{"formula": "Li2CuPS4", "sg": "I-4", "xc": "DFT (r2SCAN)", "static permittivity": 8}
{"formula": "cubic TiMgF₆", "sg": "Fm3̄m, #225", "case": "with the lattice vectors of MgZrF₆", "xc": "DFT (r2SCAN)", "static permittivity": 8}
{"formula": "trigonal IrKS₂", "sg": "P3̄m1, #164", "case": "with the lattice vectors of KIrSe₂", "xc": "DFT (PBEsol)", "static permittivity": 13}
{"formula": "tetragonal ZnMgSSe", "sg": "P4̄m2, #115", "case": "under biaxial strain of +2% in the (001) plane", "xc": "DFT (r2SCAN)", "static permittivity": 8}
{"formula": "tetragonal Mo₂AgLaO₈", "sg": "I4̄, #82", "case": "under 10 GPa", "xc": "DFT (PBEsol)", "static permittivity": 15}
{"formula": "hexagonal CdBaOSe", "sg": "P6₃mc, #186", "case": "under biaxial strain of +1.5% in the (0001) plane", "xc": "DFT (r2SCAN)", "static permittivity": 12}
{"formula": "hexagonal ZnS", "sg": "P6₃mc, #186", "case": "under 2.5 GPa", "expt.": "ZnS (F-43m) at ambient pressure: static permittivity 8.9 (300 K, oscillator fit to infrared reflectivity)", "xc": "DFT (PBEsol)", "static permittivity": 9}
{"formula": "Sc2Al2GeO8", "sg": "C2/m", "xc": "DFT (r2SCAN)", "static permittivity": 13}